Crystal; Symmetry; Case; Method; Remark; Formation energy [eV/atom]; experimental value
cubic cesium arsenide; Fm-3m, No. 225; -; DFT (LDA); -; -0.36; -
CSi9; R3m; -; DFT-PBEsol; doubtful: it includes the strain energy of another functional's geometry; 0.19; -
monoclinic cadmium metastannate; C2/m, No. 12; -; DFT-r2SCAN; doubtful: it includes the strain energy of another functional's geometry; -1.58; -
hexagonal germanium telluride; P63/mmc, No. 194; -; PET-OMAD-S (machine-learned potential); -; -0.03; GeTe (R3m): formation enthalpy = -7.8 kcal/mol (298 K)
rhombohedral TaSiC2; R3m, No. 160; -; rVV10; doubtful: it includes the strain energy of another functional's geometry; 0.09; -
Pt3CoGeSi3; Pm; -; DFT-r2SCAN; -; -0.58; -
hexagonal Ti2GaB; P63/mmc, No. 194; -; PET-OMAD-S (machine-learned potential); -; -0.44; -
NiPd3; Pm-3m; -; PET-OMat-S (machine-learned potential); -; 0.02; -
hexagonal NaBeAs; P63/mmc, No. 194; starting from the P63mc structure; AM05; -; -0.33; -
orthorhombic InGa3P2As2; Amm2, No. 38; -; PBE+D3(BJ); -; -0.31; -
orthorhombic HfZr2NbSi4; Pmmm, No. 47; -; DFT (LDA); doubtful: it includes the strain energy of another functional's geometry; -0.53; -
tetragonal Hg4CdSeTe4; I-4, No. 82; -; SevenNet-l3i5 (machine-learned potential); -; -0.23; -
PbVO4; I41/amd; -; revPBE; doubtful: it includes the strain energy of another functional's geometry; -1.55; -
TaZrTiS6; -; sheet; PW91; -; -1.37; -
rhombohedral Ba2BiTaO6; R-3, No. 148; -; DFT-PBEsol; -; -2.63; -
rhombohedral indium fluoride; R-3c, No. 167; R32 phase prior to relaxation; vdW-DF-C09; -; -2.53; formation enthalpy = -3.0831 eV/atom (298 K)
orthorhombic BeZn2; Amm2, No. 38; -; r2SCAN+rVV10; doubtful: it includes the strain energy of another functional's geometry; 0.15; -
CoPt2Ni3Si6; P4mm; -; optB88-vdW; -; -0.38; -
wurtzite SiGe; P63mc; -; DFT-PBEsol; -; 0.03; -
Sc3B2N5; C2/m; -; DFT (LDA); doubtful: it includes the strain energy of another functional's geometry; -1.28; -
rhombohedral GeBiSbTe4; R3m, No. 160; -; rev-vdW-DF2; -; -0.14; -
hexagonal silver chloride; P63/mmc, No. 194; -; DFT-PBE; -; -0.51; AgCl (Fm-3m): formation enthalpy = -127 kJ/mol, or -0.658 eV/atom (298 K)
trigonal In4Te2SeS; P3m1, No. 156; P3m1-ordered, unlike-pair fraction 12%; PBE+D3(BJ); -; -0.38; -
monoclinic aluminum tantalate; C2/c, No. 15; -; DFT-PBE; doubtful: it includes the strain energy of another functional's geometry; -2.86; -
Bi2InSbS6; -; sheet; PBEsol+D3; doubtful: it includes the strain energy of another functional's geometry; -0.41; -
trigonal Ni2AuIn2; P3m1, No. 156; -; DFT-PBEsol; -; -0.17; -
tetragonal LuSr2VO6; P4/mmm, No. 123; -; TPSS; doubtful: it includes the strain energy of another functional's geometry; -2.87; -
monoclinic Cd6SeTe5; Cm, No. 8; -; DFT-PBEsol; -; -0.40; -
rhombohedral Na2Cl3; R-3c, No. 167; -; DFT-r2SCAN; -; -1.43; -
tetragonal zirconium silicate; P-421m, No. 113; -; DFT-PBE; -; -2.82; ZrSiO4 (I41/amd): formation enthalpy = -2024 kJ/mol, or -3.496 eV/atom (298 K, NIST-JANAF thermochemical tables)
tetragonal germanium ditelluride; P42/nmc, No. 137; -; optB86b-vdW; doubtful: it includes the strain energy of another functional's geometry; 0.05; -
TaNbW2C4; P2/m; -; DFT-PBE; -; -0.22; -